r2SCAN predicts that Pb5SnS2Te4 (Pm, no. 6) (ε_biax = -3.6% in the (100) plane) (remark: without LO-TO splitting) has a highest Γ-point phonon frequency of 191 cm⁻¹. PBEsol predicts that ordered Mg0.25Cd0.5Hg0.25S (Pm, no. 6) (uniaxial strain ∥ [001]: -1.2%) (remark: without LO-TO splitting) has a highest Γ-point phonon frequency of 338 cm⁻¹. PBEsol gives BaCu2O4 (I4_1/a, no. 88) (remark: without LO-TO splitting) a highest Γ-point phonon frequency of 671 cm⁻¹. PET-OMat-S (machine-learned potential) gives MgCdSc8Zr2 (I4/mmm) (-0.8% biaxial strain in the (110) plane) (remark: without LO-TO splitting) a highest Γ-point phonon frequency of 248 cm⁻¹. r2SCAN predicts that α-cristobalite silicon(IV) oxide (ε_biax = -0.5% in the (001) plane) (remark: without LO-TO splitting) has a highest Γ-point phonon frequency of 1201 cm⁻¹. Experiment gives unstrained SiO2 (P41212) a highest zone-centre phonon of 1196 cm⁻¹ (powder, infrared spectroscopy). PET-OMat-S (machine-learned potential) gives Ag3Sb (Pmmn, no. 59) (under biaxial strain of +2.25% in the (010) plane, other dimensions fixed) (remark: without LO-TO splitting) a highest Γ-point phonon frequency of 114 cm⁻¹. GFN1-xTB (tight binding) predicts that InGa2BP4 (R3m, no. 160) (remark: without LO-TO splitting) has a highest Γ-point phonon frequency of 649 cm⁻¹. LDA predicts that BeO (beryllium monoxide) (P4_2/mnm, no. 136) (uniaxial strain ∥ [100]: +4.5%) (remark: without LO-TO splitting) has a highest Γ-point phonon frequency of 978 cm⁻¹. In the lab, unstrained BeO (bromellite, P63mc) shows a highest zone-centre phonon of 1097 cm⁻¹ (Raman). BLYP predicts that TaPd (P4/nmm, no. 129) (remark: without LO-TO splitting) has a highest Γ-point phonon frequency of 171 cm⁻¹. r2SCAN predicts that FrOsF6 (R-3m, no. 166) (remark: without LO-TO splitting) has a highest Γ-point phonon frequency of 675 cm⁻¹. rVV10 predicts that Hg2BrI (P42cm) (remark: without LO-TO splitting) has a highest Γ-point phonon frequency of 127 cm⁻¹. rVV10 predicts that LiH2I (P2_1/m, no. 11) (remark: without LO-TO splitting) has a highest Γ-point phonon frequency of 4249 cm⁻¹. PBEsol gives lonsdaleite germanium (under biaxial strain of +2.4% in the (11-20) plane, other dimensions fixed) (remark: without LO-TO splitting) a highest Γ-point phonon frequency of 276 cm⁻¹. As measured, unstrained Ge (4-layer polytype, P63/mmc) has a highest zone-centre phonon of 299 cm⁻¹ (powder, Raman). rVV10 gives GeBi2Te4 (R-3m, no. 166) (uniaxial strain ∥ [1-100]: -2.4%) (remark: without LO-TO splitting) a highest Γ-point phonon frequency of 142 cm⁻¹. When unstrained GeBi2Te4 (R-3m) is measured, the highest zone-centre phonon is 159.8 cm⁻¹ (single crystal, 4 K, Raman scattering). r2SCAN gives Ni5Sn (Cmmm, no. 65) (remark: without LO-TO splitting) a highest Γ-point phonon frequency of 268 cm⁻¹. HSE06 gives WAl (P4/mmm) (on the lattice of TiAl) (remark: without LO-TO splitting) a highest Γ-point phonon frequency of 333 cm⁻¹. r2SCAN predicts that ordered TiPtGe0.5Sn0.5 (R3m, no. 160) (remark: without LO-TO splitting) has a highest Γ-point phonon frequency of 293 cm⁻¹. PBEsol gives TaRh2 (Cmcm, no. 63) (ε_biax = -1.2% in the (010) plane) (remark: without LO-TO splitting) a highest Γ-point phonon frequency of 236 cm⁻¹. MACE-MPA-0 (machine-learned potential) predicts that CaAl2O4 (Cmcm) (remark: without LO-TO splitting) has a highest Γ-point phonon frequency of 746 cm⁻¹. PET-OMat-S (machine-learned potential) gives BaRhIrAl2 (I-4m2, no. 119) (remark: without LO-TO splitting) a highest Γ-point phonon frequency of 346 cm⁻¹. SG4 gives BAl3P3Sb (Pmm2, no. 25) (remark: without LO-TO splitting) a highest Γ-point phonon frequency of 530 cm⁻¹. r2SCAN predicts that TaMoIr10 (C2/m, no. 12) (remark: without LO-TO splitting) has a highest Γ-point phonon frequency of 220 cm⁻¹. PBEsol predicts that Ca3NBi (P63/mmc) (on the lattice of Ca3NSb) (remark: without LO-TO splitting) has a highest Γ-point phonon frequency of 603 cm⁻¹. PET-MAD-S 1.6 (machine-learned potential) gives ordered Si0.5Ge0.5 (Amm2, no. 38) (shear strain of +1.5% between the [100] and [001] directions) (remark: without LO-TO splitting) a highest Γ-point phonon frequency of 476 cm⁻¹. As measured, Si0.5Ge0.5 (diamond-type random alloy, Fd-3m) has a highest zone-centre phonon of 490 cm⁻¹ (film, 300 K, Raman scattering). PBEsol gives L10 CoPt (P4/mmm, no. 123) (+2% [001] uniaxial strain, lateral dimensions fixed) (remark: without LO-TO splitting) a highest Γ-point phonon frequency of 209 cm⁻¹. PET-OMAD-S+D3(BJ) (machine-learned potential) predicts that BeZn2S2Se (I-4m2) (remark: without LO-TO splitting) has a highest Γ-point phonon frequency of 559 cm⁻¹. PBEsol gives La2PtZn (Amm2) (remark: without LO-TO splitting) a highest Γ-point phonon frequency of 166 cm⁻¹. HISS gives Heusler YAu2In (Fm-3m) (remark: without LO-TO splitting) a highest Γ-point phonon frequency of 158 cm⁻¹. PBEsol gives TiS (titanium monosulphide) (P-6m2, no. 187) (shear strain of +0.75% between the [1-100] and [0001] directions) (remark: without LO-TO splitting) a highest Γ-point phonon frequency of 389 cm⁻¹. PBEsol predicts that Mg4ZnSn (P4/mmm, no. 123) (remark: without LO-TO splitting) has a highest Γ-point phonon frequency of 242 cm⁻¹. optPBE-vdW gives Co2AlSi2 (P-3m1) (remark: without LO-TO splitting) a highest Γ-point phonon frequency of 414 cm⁻¹. GFN1-xTB (tight binding) predicts that InGa5P4As2 (P3m1) (on the lattice of InAl5P4As2) (remark: without LO-TO splitting) has a highest Γ-point phonon frequency of 373 cm⁻¹.